Simulation summary

According to DFT-LDA, K3CoF6 (Fm-3m) has a density of states within about 0.2 eV of the Fermi level of 0.752 states/eV per atom, a spin polarisation near the Fermi level of -100 % and a largest spin moment on one atom of 3.146 μB.
According to DFT (PBEsol), hexagonal dicobalt germanide (pressurized to 5 GPa) has a density of states within about 0.2 eV of the Fermi level of 1.028 states/eV per atom.
At the DFT (PBE) level, CuAlNBr (R3m, no. 160) (lattice fixed to that of CuAlNCl) shows a density of states within about 0.2 eV of the Fermi level of 0.413 states/eV per atom and a mean Fermi velocity of 2.759 10⁵ m/s.
According to optB88-vdW, WTiO4 (I-4m2, no. 119) (pressurized to 10 GPa) has a density of states within about 0.2 eV of the Fermi level of 0.260 states/eV per atom.
At the DFT-LDA level, fcc cobalt shows a density of states within about 0.2 eV of the Fermi level of 1.178 states/eV per atom, a mean Fermi velocity of 3.647 10⁵ m/s, a spin polarisation near the Fermi level of -64.48 % and a largest spin moment on one atom of 1.586 μB. As measured, Co (cubic close-packed (fcc), nanocrystalline, Fm-3m) has an ordered moment of 1.8 μB (film, 21.6 nm, for Co, 300 K, SQUID magnetometry).
According to DFT-LDA, CuCdS2 (P-4m2, no. 115) has a density of states within about 0.2 eV of the Fermi level of 0.682 states/eV per atom, a mean Fermi velocity of 3.419 10⁵ m/s, a shear modulus (Hill average) of 12.57 GPa, a Young's modulus (Hill average) of 36.02 GPa, an elastic constant C11 of 118.5 GPa and an elastic constant C12 of 65.67 GPa.
According to DFT (PBE), CaSn (Cmcm, no. 63) has a density of states within about 0.2 eV of the Fermi level of 0.501 states/eV per atom.
At the DFT (PBEsol) level, W2Mo (Fmmm, no. 69) (uniaxial strain ∥ [010]: +0.75%) shows a density of states within about 0.2 eV of the Fermi level of 0.498 states/eV per atom, a mean Fermi velocity of 7.695 10⁵ m/s, an energy relative to the unstrained cell of 1.031 meV/atom and a uniaxial stress, positive in tension of 2.943 GPa.
According to LDA+SOC, TaRu2Ag (Fm-3m, no. 225) has a density of states within about 0.2 eV of the Fermi level of 1.292 states/eV per atom and a mean Fermi velocity of 3.018 10⁵ m/s.
At the DFT (PBE) level, CoNi2Si6 (Immm) shows a density of states within about 0.2 eV of the Fermi level of 0.147 states/eV per atom.
At the DFT (PBEsol) level, PtCo3Ge2Si2 (Pm, no. 6) (uniaxial strain ∥ [001]: +1%) shows a density of states within about 0.2 eV of the Fermi level of 0.391 states/eV per atom, an energy relative to the unstrained cell of 0.653 meV/atom and a uniaxial stress, positive in tension of 1.858 GPa.
According to DFT (PBEsol), Zr3MoN4 (Cmmm, no. 65) (uniaxial strain ∥ [010]: -0.75%) has a density of states within about 0.2 eV of the Fermi level of 0.321 states/eV per atom, an energy relative to the unstrained cell of 1.208 meV/atom and a uniaxial stress, positive in tension of -4.563 GPa.
At the r2SCAN+rVV10 level, cobalt(II) iodide (CoI2) (P-3m1, no. 164) shows a density of states within about 0.2 eV of the Fermi level of 2.221 states/eV per atom, a mean Fermi velocity of 0.831 10⁵ m/s, a spin polarisation near the Fermi level of -65.21 % and a largest spin moment on one atom of 2.327 μB.
According to DFT (PBEsol), CoPd (C2/m, no. 12) has a density of states within about 0.2 eV of the Fermi level of 1.191 states/eV per atom, a mean Fermi velocity of 2.646 10⁵ m/s, a spin polarisation near the Fermi level of -77.78 % and a largest spin moment on one atom of 1.966 μB. Experiment gives Co0.5Pd0.5 (alloy, Fm-3m) an ordered moment of 1.97 μB (for Co, magnetic diffuse neutron scattering).
According to DFT (PBE), BaZrAl4Ge4 (P2/m, no. 10) has a density of states within about 0.2 eV of the Fermi level of 0.435 states/eV per atom.
At the WC level, TiNbAl6 (C2/m, no. 12) (biaxially strained by +2% in the (100) plane, cell otherwise fixed) shows a density of states within about 0.2 eV of the Fermi level of 0.348 states/eV per atom.